First-principles data

HSE06 run on rutile-type iron(II) fluoride finished: spin moment of Fe = 3.45 μB [measured: ordered moment = 4.05 μB (for Fe, at a low temperature)]